DFT results

strontium scandate (Ama2, #40) was studied in r²SCAN, where its volume per atom equals 17.0 Å3/atom.
Hf6C2O (P-31m, #162) was studied in HISS, where its volume per atom equals 15.8 Å3/atom.
Li2IrGa (F-43m, #216) was studied in rSCAN, where its volume per atom equals 13.1 Å3/atom. In the lab, Li2IrGa (Fm-3m) shows a volume of 13.77 Å³/atom (diffraction).
Within HSE06+D3, CaOBr (C2/m, #12) is found to have a volume per atom of 22.0 Å3/atom.
Cu3AsSe3S (R3m, #160) (P = 4 GPa) was studied in PET-MAD-S 1.6 (machine-learned potential), where its volume per atom equals 19.6 Å3/atom.
Within HSE, Rb3ScCl6 (R-3, #148) is found to have a volume per atom of 33.9 Å3/atom. When Rb3ScCl6 (Fm-3m) is measured, the volume is 30.52 Å³/atom (293 K, diffraction).
Hf2TiTe6 (P-3m1, #164) was studied in rVV10, where its volume per atom equals 30.2 Å3/atom.
Within HISS, Sn5SSe3Te (R3m) (-0.75% uniaxial strain along [0001]) is found to have a volume per atom of 28.2 Å3/atom.
Sn3S5Se (P3m1, #156) was studied in r2SCAN+D3(BJ), where its volume per atom equals 22.9 Å3/atom.
Within r²SCAN, Pd3Zn2Al (Cmmm, #65) is found to have a volume per atom of 14.0 Å3/atom.
In3AlP3As (R3m, #160) was studied in HSE, where its volume per atom equals 25.0 Å3/atom.
AuAsO2 (P21/m, #11) was studied in GGA-PBEsol, where its volume per atom equals 14.5 Å3/atom.